According to MACE-MPA-0+D3(BJ) (machine-learned potential), Zn5OSe4 [I-4m2, tetragonal] has an average volume per atom of 20.1 A^3/atom.
According to HSE12s, Ta2V3Fe [R-3m, rhombohedral] has a density of states N(E) averaged over approximately EF ± 0.2 eV of 0.451 states/eV per atom.
According to HSE06, Ra2LaSbO6 [R-3] (+1.5% uniaxial strain along [11-20], other dimensions held) has a theoretical minimum direct band gap of 5.436 eV.
At the PBEsol level, HfAlSi [P-62m, hexagonal] (remark: without LO-TO splitting) shows a highest Γ-point phonon frequency of 393 cm⁻¹.
According to TASK, ordered Sc0.5Al0.5N [P-4m2, tetragonal] (+2% equibiaxial strain in (001), other strain components zero) has a theoretical minimum direct band gap of 4.004 eV.
According to PBEsol, SrCa2Zn2P4 [C2/m, monoclinic] has an incompressibility of 63 GPa.
According to SevenNet-l3i5 (machine-learned potential), Ca3GeO5 [P-43m, cubic] has an incompressibility of 92 GPa.
At the HSE06 level, FeSi-type RuSi [P213] (+2.25% biaxial strain in the (001) plane, other dimensions held) shows a theoretical E_gap of 0.66 eV. Experimentally, unstrained RuSi (P213) has a band gap of 0.31 eV (activated resistivity).